| Compound | Symmetry | System | expt. | Functional | Calculated band gap [eV] |
|---|---|---|---|---|---|
| Mo5 Nb6 Pt1 | Immm, orthorhombic | (001) facet, 6.8 Å thin film | - | HSE12 | 0.00 |
| Br3 Cd1 H3 S1 | P1, triclinic | - | - | DD-r²SCANH | 4.81 |
| MgAl₂O₄ spinel | - | - | - | DD-RSH-CAM | 9.28 |
| Mg2CdZn2Se5 | Imm2 | (100) surface, 6.2 Å film | - | r²SCAN+D3(BJ) | 2.58 |
| In2GaAl2N5 | F222 | - | - | MS0 | 1.25 |
| Ge6 Ta2 Zr1 | C222, orthorhombic | - | - | DFT (PBEsol) | 0.00 |
| Cs2 Sn1 Te4 Zn1 | I4̄2m, tetragonal | - | - | RS-DDH | 1.97 |
| 3R-WS2 | R3m | sheet, 3 layers | WS2 (R3m): optical gap = 2.12 eV (nanostructure, 1 layer, 12 K, reflection contrast) | GW (G0W0 from r²SCAN) | 1.90 |